First-principles data

Compound	Space group	Theory	Calculated band gap [eV]	experimental value
Li₂Th₃As₂O₄	No. 139	HSE06	1.48	-
RbScTe₂	No. 166	HSE06	1.65	-
YBiNb₂O₈	No. 3	HSE06	3.71	-
Na2AlRhO4	C2/m	HSE06	3.69	-
Cs2NaTaO4	P21/m	HSE06	5.66	-
Na₂Sb₂B₂O₇	No. 164	r²SCAN+rVV10	2.84	-
LiTi₂Si₂	No. 127	r2SCAN	0.00	-
matlockite-type BaHBr	-	r2SCAN	3.58	-
K₃Sn₂O₃Br	No. 164	HSE06	3.18	-
BaCaZr₂O₆	No. 44	r2SCAN	4.26	-
demicheleite-(Br) (BiSBr)	Pnma	HSE06	2.63	band gap = 1.95 eV (experimental value quoted from Springer Materials)
Li3Zn3PS3	Cmc21	HSE06	2.66	-